DFT results

In₂AlP₂As in P3m1 (biaxially strained by +1% in the (0001) plane, cell otherwise fixed) was studied in HSE06, where its computed smallest direct gap equals 1.703 eV.
Ag₂TlBiCl₆ in R3 was studied in DD-PBE0, where its computed smallest direct gap equals 4.770 eV.
Within r²SCAN, Ba₃Ga₂O₆ in I4/mmm is found to have a computed smallest direct gap of 1.962 eV.
spinel zinc gallate in Fd3̄m (+3% [110] uniaxial strain) was studied in HSE06, where its computed smallest direct gap equals 4.370 eV, its energy relative to the unstrained cell equals 6.695 meV/atom and its uniaxial stress, positive in tension equals 6.841 GPa.
In the lab, BaIn2O4 (monoclinic, P21/c) shows a band gap of 2.8 eV (powder, diffuse reflectance). Within PBEsol, BaIn₂O₄ in Fd3̄m is found to have a computed smallest direct gap of 1.871 eV.
In experiments on unstrained BaF2 (Fm-3m), the smallest direct gap is 11.0 eV (far-UV reflectance). cubic BaF2 in Fm-3m (+1.6% biaxial strain in the (110) plane) was studied in PBEsol, where its computed smallest direct gap equals 6.741 eV.
ordered GaP₀.₂As₀.₆Sb₀.₂ in Imm2 was studied in HSE06, where its computed smallest direct gap equals 1.053 eV.
K₂H₆SiO₆ in R3̄ was studied in HSE06, where its computed smallest direct gap equals 6.972 eV.